First-principles data

indium tantalum selenide (InTaSe₄) (Cmmm, no. 65), same cell size and shape as BiTaSe₄ by PBEsol+D3(BJ)-ATM+SOC => near-Fermi-level density of states (DOS, window half-width ≈ 0.2 eV) 0.260 states/eV per atom
lead niobium titanium oxide (Pb₂NbTiO₆) (R3m, no. 160) by r2SCAN+rVV10 => near-Fermi-level density of states (DOS, window half-width ≈ 0.2 eV) 0.264 states/eV per atom
tin germanide (SnGe) (Pmma, no. 51), +0.8% strain applied along the [100] axis by PBEsol (remark: doubtful) => near-Fermi-level density of states (DOS, window half-width ≈ 0.2 eV) 0.102 states/eV per atom
lanthanum nickel germanide (LaNi₂Ge₂) (I4/mmm, no. 139), at a pressure of 8 GPa by LDA => near-Fermi-level density of states (DOS, window half-width ≈ 0.2 eV) 0.749 states/eV per atom
Ir-Cu compound IrCu (P6̄m2, no. 187) by SCAN => near-Fermi-level density of states (DOS, window half-width ≈ 0.2 eV) 1.029 states/eV per atom, mean magnitude of the group velocity on the Fermi surface 3.316 10⁵ m/s
Ir₂GeSi (Pmn2₁, no. 31) by LDA => near-Fermi-level density of states (DOS, window half-width ≈ 0.2 eV) 0.513 states/eV per atom
WC-type NbN by r2SCAN => near-Fermi-level density of states (DOS, window half-width ≈ 0.2 eV) 0.085 states/eV per atom
manganese germanide (Mn₃Ge) (Pm3̄m, no. 221) by revPBE => near-Fermi-level density of states (DOS, window half-width ≈ 0.2 eV) 1.212 states/eV per atom, mean magnitude of the group velocity on the Fermi surface 1.763 10⁵ m/s, spin polarization near E_F 20.63 %, largest local magnetic moment (spin contribution) 1.924 μ_B [experiment: ordered moment = 0.87 μB (powder, for Mn, saturation magnetisation per Mn)]